First-principles data

With WC, we obtain for NaLiS2 (sodium lithium sulfide) (No. 194) (-1.5% biaxial strain in the (0001) plane) a CBM effective mass of 0.36 m_e.
Calculations on SrZrO3 (strontium zirconium oxide) (No. 140) (on the lattice of BaZrO3) with GGA-PBE yield a CBM effective mass of 0.66 m_e.
With GGA-PBE, we obtain for GeSi3O8 (No. 12) a CBM effective mass of 0.43 m_e.
Calculations on α-Bi2O3 (-1.5% biaxial strain in the (010) plane) with GGA-PBEsol (remark: doubtful) yield a CBM effective mass of 0.52 m_e.
With GGA-PBEsol, we obtain for 6H-ZnSe (P63mc) (+1.5% uniaxial strain along [1-100]) a CBM effective mass of 0.09 m_e. Experimentally, unstrained ZnSe (F-43m) has an electron mass of 0.14 m_e (298 K).
Calculations on InAl3O6 (indium aluminum oxide) (No. 146) (+1.5% biaxial strain in the (10-10) plane, other dimensions held) with GGA-PBE yield a CBM effective mass of 0.33 m_e.
With vdW-DF, we obtain for In4Te2SeS (No. 8) (remark: doubtful: the gap is so narrow that the bands may be inverted) a CBM effective mass of 0.20 m_e.
With GFN1-xTB (tight binding), we obtain for W3MoS6Se2 (No. 44) (+1% biaxial strain in the (010) plane) a CBM effective mass of 0.72 m_e.
With PBE+D3(BJ), we obtain for SnPtS4 (tin platinum sulfide) (No. 12) (-1.5% uniaxial strain along [001]) a CBM effective mass of 0.58 m_e.
Calculations on cubic SrTiO3 (at 7.5 GPa) with PW91 yield a CBM effective mass of 0.56 m_e. Experiment gives SrTiO3 (Pm-3m) an electron mass of 1.8 mₑ (roughly, a density-of-states mass, at light doping, below 9 K, from the electronic specific heat, on Nb-doped single crystals).
Calculations on Mn2BiI (manganese bismuth iodide) (No. 156) with GGA-PBEsol (remark: doubtful) yield a CBM effective mass of 0.43 m_e.
Calculations on GaAl3As4 (gallium aluminum arsenide) (No. 160) with DFT-LDA yield a CBM effective mass of 0.09 m_e.
With r²SCAN, we obtain for KScHf2O6 (potassium scandium hafnium oxide) (No. 38) (remark: doubtful) a CBM effective mass of 2.26 m_e.
With DFT-LDA, we obtain for Sr2MgWO6 (strontium magnesium tungsten oxide) (No. 87) (+0.5% uniaxial strain along [001]) a CBM effective mass of 1.13 m_e.
Calculations on GaAlB2N4 (No. 38) (+2% uniaxial strain along [100], other dimensions held) with DFT-LDA (remark: doubtful) yield a CBM effective mass of 0.47 m_e.
With GGA-PBE, we obtain for Rb3Ge3Br2ClI6 (No. 8) (-1.5% biaxial strain in the (001) plane) a CBM effective mass of 0.09 m_e.
Calculations on a sheet of PbO with GLLB-SC yield a CBM effective mass of 0.37 m_e.
With PBE+D3(BJ), we obtain for Al4TeSeS2 (No. 156) a CBM effective mass of 0.63 m_e.
With PBE+D3, we obtain for zinc-blende BSb a CBM effective mass of 0.33 m_e.
Calculations on Ge7C5 (No. 146) with MS2 yield a CBM effective mass of 0.33 m_e.
Calculations on CdHgZnS3 (Imm2) with DFT-LDA yield a CBM effective mass of 0.08 m_e.
Calculations on SnSiO4 (No. 82) with GGA-PBE yield a CBM effective mass of 1.35 m_e.
Calculations on Ga8P5As3 (Pm) with GGA-PBE yield a CBM effective mass of 0.15 m_e.
With GGA-PBE, we obtain for CsRbSn2Cl6 (P4/mmm) a CBM effective mass of 0.16 m_e.
Calculations on K3LiO2 (potassium lithium oxide) (No. 224) with GGA-PBEsol yield a CBM effective mass of 0.42 m_e.
With GGA-PBEsol, we obtain for MgGeSb2 (Pna21) a CBM effective mass of 0.05 m_e.
Calculations on RbKCd2F6 (P4/mmm) (on the lattice of RbKHg2F6) with GGA-PBEsol yield a CBM effective mass of 0.43 m_e.
With GGA-PBEsol, we obtain for AgLi3H8N4 (No. 82) a CBM effective mass of 0.52 m_e.
With GLLB-SC, we obtain for a free-standing 2D crystal of W2MoS3Se3 (+3% biaxial strain in its plane) a CBM effective mass of 0.34 m_e.
With GGA-PBE, we obtain for Sr2HfSnO6 (P4/mmm) a CBM effective mass of 0.31 m_e.
With DFT-LDA, we obtain for SrCaZr2O6 (strontium calcium zirconium oxide) (No. 123) a CBM effective mass of 0.49 m_e.
Calculations on InGaSSe (No. 160) (+1.5% uniaxial strain along [11-20]) with PBE+D3(BJ) yield a CBM effective mass of 0.11 m_e.